Simulation summary

- orthorhombic ZnSn<sub>3</sub>O<sub>4</sub> in Pmm2: LDA volume 16.6 Å³ per atom
- rhombohedral In<sub>2</sub>Al<sub>3</sub>As<sub>3</sub>P<sub>2</sub> in R3m, 3 GPa: GFN1-xTB (tight binding) volume 22.3 Å³ per atom
- rhombohedral SrZnO<sub>2</sub> in R-3m, under biaxial strain of -2.4% in the (0001) plane: r²SCAN volume 18.2 Å³ per atom [measured: unstrained SrZnO2 (Pnma): volume 13.90 Å³/atom (diffraction)]
- Be2ZnCdSe4 in Pm: MACE-MPA-0 (machine-learned potential) volume 21.7 Å³ per atom
- trigonal Ca<sub>2</sub>MgO<sub>3</sub> in P-3m1: SG4 volume 12.2 Å³ per atom
- tetragonal ordered Mg<sub>0.2</sub>Zn<sub>0.8</sub>Te in I-4m2: LDA volume 28.1 Å³ per atom
- Sr5Se4Te in Immm: PET-OMat-S+D3(BJ) (machine-learned potential) volume 31.3 Å³ per atom
- cubic TiIr<sub>7</sub> in Fm-3m, under biaxial strain of +2% in the (001) plane: optB86b-vdW volume 14.7 Å³ per atom
- cubic ScHfMo<sub>4</sub> in F-43m, 5 GPa: optB88-vdW volume 17.7 Å³ per atom
- CaFeBiHfO6 in R3: MACE-MPA-0 (machine-learned potential) (remark: not the ground state) volume 13.8 Å³ per atom
- Sr2ScRuO6 in Fm-3m: r²SCAN (remark: not the ground state) volume 12.7 Å³ per atom
- fergusonite LuTaO<sub>4</sub> in C2/c: LDA volume 11.3 Å³ per atom [measured: LuTaO4 (P2/c): volume 11.92 Å³/atom (diffraction)]